Ge4H, freestanding sheet, with F for the outermost H by PBEsol (remark: doubtful: the gap is so narrow that the bands may be crossed or inverted) -> calculated min. direct gap 0.084 eV
orthorhombic HInO2 (space group Pmn2_1), (100) surface, 8.1 Å film by LDA -> calculated min. direct gap 1.646 eV; vs lab value: HInO2 (Pmn21): optical gap 3.7 eV (at an unstated temperature, by diffuse reflectance, on a powder)
2H-WS2, freestanding sheet, 3 layers by HSE06@PBE -> calculated min. direct gap 2.293 eV; vs lab value: bulk WS2 (P63/mmc): smallest direct gap 1.97 eV (spectroscopic ellipsometry)
monoclinic ordered Sb2Se1.5Te1.5 (space group C2/m), (010) surface, 8.3 Å film by PBEsol -> calculated min. direct gap 0.881 eV